When ordered Cd0.4Zn0.6S0.8Se0.2 (space group No. 119) is calculated with vdW-DF2, the average volume per atom is 24.8 Å³/atom.

When ordered PtAl0.25Ga0.75 (space group No. 229) is calculated with PBEsol, the N(E) within ~0.4 eV of E_F is 0.415 states/eV per atom and the Γ-point frequency of the computational cell's topmost phonon branch is 237.0 cm⁻¹.

We ran r²SCAN on Al3N2P (space group P3m1) and found that its a-axis lattice constant is 3.336 angstrom, its c-axis length is 16.51 angstrom, its density ρ is 2.920 g/cm^3, its mean nearest-neighbour (NN) spacing is 1.964 angstrom, its shortest center-to-vertex distance in the N coordination polyhedron is 1.887 angstrom and its maximum first-shell bond length around nitrogen is 1.993 angstrom.

We ran HISS+SOC on Ra3BaO4 (space group No. 65) and found that its isotropic aggregate V_S is 2.088 km s⁻¹ and its elastic Debye temperature θ_D is 245.9 K.

We ran r²SCAN on γ-Ca2SiO4 (space group Pnma) (remark: without LO-TO splitting) and found that its maximum zone-center phonon frequency (no LO-TO splitting) is 935 cm⁻¹.

We ran PBEsol on Al4NAs3 (space group Amm2) (+2% biaxial strain in the (010) plane) and found that its energy relative to the unstrained structure is 6.796 meV atom⁻¹ and its direction-averaged in-plane stress σ_ip (positive for tension) is 2.831 GPa.

When ordered Co2Si0.5Ge0.5 (space group No. 123) is calculated with PBEsol (remark: doubtful), the spin polarization near E_F is -20.45 % and the largest on-site spin moment is 0.215 Bohr magnetons.

When ordered Cd0.6Hg0.4S0.2Te0.8 (space group No. 160) is calculated with PET-OMAD-S+D3(BJ) (machine-learned potential) (remark: without LO-TO splitting), the maximum zone-center phonon frequency (no LO-TO splitting) is 255 cm⁻¹.

When Zn2GeSiP4 (space group I-4) is calculated with r²SCAN+D3(BJ), the formation enthalpy is -0.34 eV/atom.

We ran PBEsol on AgCuCdSiTe4 (space group No. 82) and found that its bulk modulus B is 52 GPa.

Measurements on Pt (Fm-3m) find a plasma energy of 5.15 eV (Drude fit by eye to infrared optical constants). We ran r²SCAN+SOC on platinum and found that its N(E) within ~0.2 eV of E_F is 1.592 states/eV per atom, its ⟨v_F⟩ is 4.078 10⁵ m/s, its Drude plasma energy ħω_p averaged over directions is 7.567 eV and its bulk resistivity × MFP, directional mean is 4.355 10⁻¹⁶ Ω m².

When Na2BaP2 (space group No. 139) is calculated with PBEsol, the average volume per atom is 24.2 Å³/atom.